Calculated properties

PET-OMat-S (machine-learned potential) gives BaCaW2O8 [I-4] a VRH shear modulus G of 24.00 GPa, an E$_{VRH}$ of 63.70 GPa, a second-order elastic constant C$_{11}$ of 104.6 GPa, a second-order elastic constant C$_{12}$ of 50.01 GPa, a second-order elastic constant C$_{13}$ of 41.04 GPa and a second-order elastic constant C$_{33}$ of 84.25 GPa.
DFT (LDA) gives the (110) surface of BeZnO2 [I-42d] (7.6 Å film) a conduction band minimum below the vacuum level of 3.99 eV.
r2SCAN+D3(BJ) predicts that a (11$\bar{2}$0) slab of B4 MgSe (t$_{film}$ = 10.5 Å) has a calculated lowest direct band-gap energy E$_{dir}$ of 3.516 eV. In experiments on bulk MgSe (zinc blende, F-43m), the band gap is 4.05 eV (300 K).
DFT (LDA) gives tetrataenite (NiFe) a magnetic moment per atom of 1.54 μ_B/atom. In the lab, Fe0.5Ni0.5 (alloy, Fm-3m) shows a saturation moment per atom of 1.69 μB (experimental value quoted from Swartzendruber et al.).
DFT-r2SCAN gives a (110) slab of Cr$_{3}$Si [#225] (t$_{film}$ = 8.0 Å) (remark: doubtful: it includes the strain energy of another functional's geometry) a γ$_{surf}$ of 2.29 J/m².
DFT (LDA) gives a (11$\bar{2}$0) slab of BeGeAs$_{2}$ [#160] (t$_{film}$ = 3.8 Å) a conduction band minimum below the vacuum level of 4.66 eV.
DFT-PBE predicts that a lithium dopant on a cadmium site (LiCd) in defect chalcopyrite Al$_{2}$CdTe$_{4}$ (1 in every 5 substituted) (remark: doubtful) has a total spin magnetic moment of the cell of 0.454 μ_B and a maximum spin magnetic moment on a single atom of 0.029 μ_B.
DFT-PBEsol predicts that a (0001) slab of rhombohedral Ni$_{3}$S$_{2}$ (t$_{film}$ = 7.0 Å) has a vacuum work function of 5.34 eV.
DFT (LDA) predicts that a (11$\bar{2}$0)-oriented film of PdLi (~10 Å thick) (remark: doubtful) has a density of states N(E) averaged over approximately E$_{F}$ ± 0.2 eV of 0.394 states/eV per atom.
DFT-PBE predicts that the (110) surface of IrTe2 [C2/m] (9.3 Å film) has a density of states N(E) averaged over approximately E$_{F}$ ± 0.2 eV of 0.550 states/eV per atom.
DFT-PBEsol gives a neutral oxygen vacancy (VO) (next to 2 Al) in AlInO$_{3}$ [#155] (40-atom host supercell) a largest displacement magnitude among host-lattice atoms of 0.255 Å.
WC gives SnGe3 [R3m] a density of states N(E) averaged over approximately E$_{F}$ ± 0.4 eV of 0.071 states/eV per atom.
DFT (LDA) gives TiSnSi8C10 [Pm] a density of 3.889 g/cm³, a mean nearest-neighbour (NN) spacing of 1.893 Å, a lattice constant a of 5.369 Å, a cell length b of 3.125 Å, a c lattice constant of 13.13 Å and an angle between the a and c axes of the conventional cell of 97.58 °.
DFT-r2SCAN predicts that Ta2NbC3 [P-3m1] has a lattice constant a of 3.163 Å and a c lattice constant of 7.746 Å.
revTPSS predicts that Cu$_{2}$SrSb$_{2}$ [#129] has a density of states N(E) averaged over approximately E$_{F}$ ± 0.4 eV of 0.267 states/eV per atom.
DFT-r2SCAN gives a (100) slab of TaAsP [#12] (t$_{film}$ = 12.1 Å) a mean nearest-neighbour (NN) spacing of 2.545 Å, a slab thickness d between the centres of the outermost atoms of 10.52 Å and a closest atom–atom distance of 2.404 Å.